DFT results

NiCd2Zn3O6 (R3) | HISS | magnetic moment: 0.17 μ_B/atom
CaMn2NAs (Cmcm) | r2SCAN50 | magnetic moment: 0.00 μ_B/atom
Lu2Mn3NiGe4 (C222, no. 21) | r2SCAN meta-GGA | magnetic moment: 1.09 μ_B/atom
EuSrSb2As2 (Pm, no. 6) | LDA+U | magnetic moment: 1.15 μ_B/atom
CsRb2MnO4 (I-4) | HSE06 hybrid DFT | magnetic moment: 0.25 μ_B/atom
CoAlGe (P4/nmm, no. 129) | GGA-PBEsol | magnetic moment: 0.13 μ_B/atom
Mn3Si (Pm-3m, no. 221) | HSE06 hybrid DFT | magnetic moment: 3.10 μ_B/atom
paramontroseite VO2, biaxial ε∥ = -2%, (001) plane | optPBE-vdW | magnetic moment: 0.33 μ_B/atom
D03 Fe3Al, biaxial ε∥ = +2%, (001) plane | r2SCAN+SOC | magnetic moment: 1.85 μ_B/atom; vs experimental value: unstrained Fe3Al (Fm-3m): saturation moment per atom 1.3 μB
CrIr3 (Pm-3m, no. 221), biaxial ε∥ = -1.5%, (110) plane | GGA-PBEsol | magnetic moment: 0.29 μ_B/atom
Cr3WSb8 (P422, no. 89), biaxial ε∥ = -3.6%, (110) plane | r2SCAN+rVV10 | magnetic moment: 0.76 μ_B/atom
CeAg2In Heusler compound | r2SCAN meta-GGA | magnetic moment: 0.26 μ_B/atom
Ca5VO6 (C2/m, no. 12) | vdW-DF-C09 (remark: not the ground state) | magnetic moment: 0.25 μ_B/atom
Co2FeAl (Fm-3m, no. 225), +0.75% strain applied along the [111] axis | HSE06 hybrid DFT | magnetic moment: 1.30 μ_B/atom; vs experimental value: unstrained Co2FeAl (Fm-3m): saturation moment per atom 1.175 μB (polycrystal, 10 K, M-H loop)
TaCo5 (Cmmm) | r2SCAN+SOC | magnetic moment: 1.07 μ_B/atom
ErZnAsO (R-3m, no. 166) | HSE06 hybrid DFT | magnetic moment: 0.75 μ_B/atom